Compound, Space group, System, Theory, Remark, Result, experiment
Ga5P4As, No. 160, shear strain of +3% between the [0001] and [1-100] directions, DFT (PBE), -, strain energy 2.568 meV per atom; σ_shear 1.273 GPa, -
GaBP2, No. 160, -, DFT (PBE), -, CBM effective mass 0.33 m₀, -
BaBiO2Cl, No. 63, "+2% (001) biaxial strain, out-of-plane dimension fixed", PET-OMat-S (machine-learned potential), -, strain energy 4.387 meV per atom; direction-averaged in-plane stress σ_ip (positive for tension) 1.407 GPa, -
SiGa, F-43m, -, DFT (PBEsol), -, average DOS within approximately ±0.2 eV of the Fermi level 0.576 states/eV per atom; mean Fermi velocity ⟨v_F⟩ 7.702 10⁵ m/s, -
matlockite (PbFCl), -, -, HSE06@PBE, -, calculated band-gap energy 4.35 eV, "optical gap = 4.59 eV (single crystal, transmission edge)"
Ga4BiAs2Sb, Pmm2, -, DFT (PBE), doubtful: it includes the strain energy of another functional's geometry, ΔE_f -0.17 eV per atom, -
BaMnSb2, I4/mmm, +2% biaxial strain in the (001) plane, DFT (PBEsol), -, cell volume per atom 29.3 Å³/atom, unstrained BaMnSb2 (I4/mmm): volume = 31.22 Å³/atom (diffraction)
CaAg4As2, R-3m, -, DFT (PBE), -, volumetric mass density 7.271 g/cm^3; average nearest-neighbor distance 2.764 angstrom; unit-cell parameter a 4.587 angstrom; unit cell dimension c 23.37 angstrom; mean distance between the arsenic site and the 10 closest atoms 2.967 angstrom, -